{"compound": "PbSiC2", "space_group": "No. 25", "method": "optB88-vdW", "remark": "doubtful: it includes the strain energy of another functional's geometry", "formation energy [eV/atom]": 0.86}
{"compound": "TiTaFePt", "space_group": "No. 216", "method": "BLYP", "magnetic moment [μB/atom]": 0.31}
{"compound": "FeNi7B4", "space_group": "No. 35", "system": "sheared by +4.5% between the [001] and [010] axes", "method": "hybrid DFT (HSE06)", "magnetic moment [μB/atom]": 0.40}
{"compound": "La5CoPb3", "space_group": "No. 193", "method": "DFT (PBE)", "magnetic moment [μB/atom]": 0.00}
{"compound": "CuAgSc2S3Te", "space_group": "No. 8", "method": "rMS-RPBEl", "hole mass (harmonic mean over directions) [m_e]": 0.825}
{"compound": "Ba2Cu4Sn3Bi", "space_group": "No. 115", "system": "fixed Ba2Pd4Sn3Bi cell", "method": "hybrid DFT (HSE06)", "density of states within about 0.2 eV of the Fermi level [states/eV per atom]": 0.419}
{"compound": "Rb2PbHfSe4", "space_group": "P1", "method": "DFT (PBEsol)", "energy relative to the P2/m order [meV/atom]": -7.427}
{"compound": "MgLaCuAsP", "space_group": "Cm", "method": "DFT (r2SCAN)", "volume [Å³/atom]": 21.4}
{"compound": "Cr2MoVN4", "space_group": "No. 187", "system": "-2.25% biaxial strain parallel to (0001)", "method": "DFT (r2SCAN)", "strain normal to the (0001) plane [%]": 1.093}
{"compound": "InGa3BP5", "space_group": "No. 160", "method": "hybrid DFT (HSE06)", "calculated smallest direct gap [eV]": 0.991}
{"compound": "Co3Ni5Si4", "space_group": "No. 156", "method": "DFT (r2SCAN)", "volume [Å³/atom]": 10.7}
{"compound": "GdCoAl4", "space_group": "No. 63", "method": "DFT (PBEsol)", "formation energy [eV/atom]": -0.53}
{"compound": "CrPt3", "space_group": "No. 194", "system": "90° spiral magnetic order", "lab value": "CrPt3 (Pm-3m): net moment 0.63 μB/atom (from the magnetisation, on an annealed alloy)", "method": "AM05", "magnetic moment [μB/atom]": 0.00}
{"compound": "FeAg3F7", "space_group": "No. 65", "system": "sheared by +5.4% between the [100] and [001] axes", "method": "WC", "magnetic moment [μB/atom]": 0.36}
{"compound": "GeSb2S4", "space_group": "No. 160", "system": "-1.6% biaxial strain parallel to (0001)", "method": "PBEsol0", "calculated band gap [eV]": 0.64}
{"compound": "CdSnO2", "space_group": "No. 25", "system": "pressure: 8 GPa", "method": "HISS", "electron effective mass [m_e]": 0.28}
{"compound": "tin disulfide", "system": "ultrathin sheet, biaxial strain ε∥ = -2.4%", "method": "DFT (PBEsol)", "lowest optical phonon at the zone centre (negative if imaginary) [cm⁻¹]": 194.5}
{"compound": "Co3Pd2Pt3", "space_group": "P3m1", "method": "PBEsol+DMFT", "largest lasting moment of a d shell in the paramagnet [μB]": 1.622, "largest instantaneous moment of a d shell [μB]": 1.907, "mass enhancement of the quasiparticles": 3.439}
{"compound": "CdZrF6", "space_group": "Cmme", "system": "on the lattice of PbZrF6", "method": "HLE16", "electron effective mass [m_e]": 1.75}
{"compound": "FeCo2PtN", "space_group": "No. 123", "system": "+2% biaxial strain parallel to (001)", "method": "DFT (PBEsol)", "strain normal to the (001) plane [%]": -1.388}
{"compound": "Si", "space_group": "C2/m", "system": "+3.6% biaxial strain in the (010) plane, other dimensions held", "lab value": "unstrained Si (phase not stated): electron mass 0.19 m_e (smallest effective mass)", "method": "WC", "electron effective mass [m_e]": 0.27}
{"compound": "Fe2Pt3Pd7", "space_group": "C2/m", "method": "DFT (r2SCAN)", "density of states within about 0.4 eV of the Fermi level [states/eV per atom]": 0.827, "spin polarisation near the Fermi level [%]": -30.44, "shear modulus (Hill average) [GPa]": 70.15, "Young's modulus (Hill average) [GPa]": 189.0, "largest spin moment on one atom [μB]": 3.573, "Poisson's ratio (Hill average)": 0.347}
{"compound": "POF", "space_group": "No. 4", "system": "uniaxial [001] strain of +1.2%", "method": "GLLB-SC", "electron effective mass [m_e]": 1.63}
{"compound": "ordered Mg0.25Cd0.75Se0.5Te0.5", "space_group": "No. 156", "method": "MS0", "volume [Å³/atom]": 31.6}
{"compound": "Ba2Al2O5", "space_group": "No. 123", "method": "DFT-LDA", "electron effective mass [m_e]": 0.62}
{"compound": "NiZrGeAs", "space_group": "P4/nmm", "method": "DFT (r2SCAN)", "density of states within about 0.2 eV of the Fermi level [states/eV per atom]": 0.597, "spin polarisation near the Fermi level [%]": -53.63, "largest spin moment on one atom [μB]": 0.271}
{"compound": "Mn3Fe2Pd", "space_group": "No. 156", "method": "hybrid DFT (HSE06)", "remark": "not the ground state", "volume [Å³/atom]": 15.4}
{"compound": "SrAg3", "space_group": "P63/mmc", "method": "MACE-MPA-0 (machine-learned potential)", "formation energy [eV/atom]": -0.22}
{"compound": "TiPt", "space_group": "R-3m", "lab value": "TiPt (Pm-3m): volume 16.26 Å³/atom (diffraction)", "method": "SevenNet-l3i5 (machine-learned potential)", "volume [Å³/atom]": 15.6}
{"compound": "IrAu3", "space_group": "Pm-3m", "method": "HSE12s", "density of states within about 0.2 eV of the Fermi level [states/eV per atom]": 0.602}
{"compound": "TiReS3Se", "space_group": "R3m", "method": "rVV10", "magnetic moment [μB/atom]": 0.09}
{"compound": "Hf3TiS8", "system": "sheet, on the lattice of Hf3TiSe8", "method": "GW (G0W0@r2SCAN)", "calculated band gap [eV]": 2.71}